monoclinic C1 Ge2 Si3 in Cm, neutral point defect C_Ge, 30-atom cell, from the pure elements | PET-OMAD-S (machine-learned potential) | formation energy E_f 0.83 eV
(001)-oriented monoclinic Al2 Ga1 Ti3 surface in P2/m, 20.8 Å film | GGA-PBE | ⟨d_NN⟩ 2.787 angstrom | geometric slab thickness excluding atomic radii 18.75 angstrom | closest atom–atom distance 2.758 angstrom
(10-10)-oriented hexagonal close-packed lutetium surface, 12.2 Å film | GGA-PBE | ⟨d_NN⟩ 3.351 angstrom | geometric slab thickness excluding atomic radii 9.975 angstrom | closest atom–atom distance 3.302 angstrom
(010)-oriented orthorhombic Re1 Ti1 surface in Cmmm, 18.2 Å film | GGA-PBEsol | electron work function 4.85 eV
HT-clinoenstatite magnesium metasilicate | GGA-PBE | closest atom–atom distance 1.608 angstrom
rock-salt CaTe in Fm-3m, (110) surface, 8.9 Å film | HSE | calculated electronic band gap 2.44 eV; vs experimental value: bulk CaTe (Fm-3m): optical gap = 4.1 eV
(100)-oriented monoclinic Al1 Ga2 Li3 O6 surface in C2/m, 4.2 Å film | GGA-PBEsol | calculated electronic band gap 0.00 eV
monoclinic HZO in Pc, point defect N_O (site 4 of 4), 1 in 16 | GGA-PBEsol | net μ_spin per cell 1 Bohr magnetons | largest single-site spin moment (m_max) 0.477 Bohr magnetons
P2Se3 in C2/m | r2SCAN+D4 | ΔH_f 0.02 eV per atom
monoclinic Cu3 Se2 in Cm, point defect Zn_Cu (7-fold site), 1 in 18 | GGA-PBEsol | lattice parameter a 8.800 angstrom | b 8.905 angstrom | c-axis length 4.345 angstrom | ⟨d⟩ from the doped site to its 7 NNs 2.552 angstrom | atomic volume change ΔΩ/Ω_0 0.914 %
SnGeO4 in Cmmm, neutral Ge vacancy, 24-atom cell, from the pure elements | GGA-PBEsol (remark: doubtful: it includes the strain energy of another functional's geometry) | formation energy E_f 11.56 eV
Mg2SiGeP4 in I-4 | GGA-PBEsol (remark: doubtful) | relative permittivity ε_r (electronic contribution, averaged over directions) 9.295 | long-wavelength refractive index n_∞ averaged over polarisation directions 3.049
CdI2-type tin diselenide, sheet, 2 layers | PBE+D3(BJ) | ⟨d_NN⟩ 2.730 angstrom | thickness t measured between outermost atomic centres 9.195 angstrom | average layer spacing d_avg 6.000 angstrom
(11-20)-oriented rhombohedral As5 Ga3 In2 surface in R3m, 6.2 Å film | GGA-PBE | calculated electronic band gap 0.33 eV; vs experimental value: Ga0.6In0.4As (alloy, F-43m): band gap = 0.9 eV (polycrystal, direct, n-type, extrapolated to 0 K, optical absorption)
tetragonal Mo1 O6 Re1 in P4mm | GGA-PBEsol | DOS near E_F (about ±0.4 eV) 0.174 states/eV per atom
orthorhombic indium oxychloride in Pmmn, sheet, 2 layers | PBE+D3(BJ) | cleaving energy 0.21 J m⁻²